Simulation summary

We ran MACE-MPA-0 (machine-learned potential) on YSc4Ru5 [P4/mmm] and found that its Hill shear modulus is 47.42 GPa, its modulus of elasticity (Hill average) is 127.0 GPa, its c11 is 241.5 GPa, its c12 is 65.54 GPa, its c13 is 76.37 GPa and its c33 is 264.4 GPa. When rhombohedral CTl₄Cl₆O [R3m] is calculated with TASK, the direction-averaged hole mass m_h (harmonic mean) is 1.228 m₀. We ran HSE12s on trigonal Nb₃MoAl₂C₂ [P3m1] and found that its frequency of the lowest Γ-point optical mode (negative values denote imaginary frequencies) is 87.55 cm-1. When rhombohedral BaSrIn₂ [R3m] is calculated with SOGGA, the ΔH_f is -0.32 eV per atom. We ran r2SCAN+rVV10 on rhombohedral Bi₄Se₃Te₃ [R3̄m] (remark: doubtful: it includes the strain energy of another functional's geometry) and found that its ΔH_f is -0.35 eV per atom. Measurements on In (I4/mmm) find a volume of 26.02 Å³/atom (diffraction). When rhombohedral In (indium) [R3̄m] is calculated with HISS+SOC, the cell volume per atom is 26.4 A^3/atom. When tetragonal Ti₄RuFe₃ [I4/mmm] (pressure: 6 GPa) is calculated with DFT (r2SCAN) (remark: doubtful: the average over energy may be far from the value at the Fermi level itself, and can even change the other way), the DOS within ~0.4 eV of E_F is 0.298 states/eV per atom. When rhombohedral Nb₂Co₃Zn₂ [R3̄m] (spin-unpolarized) is calculated with hybrid DFT (HSE06), the calculated band gap E_g is 0.00 eV.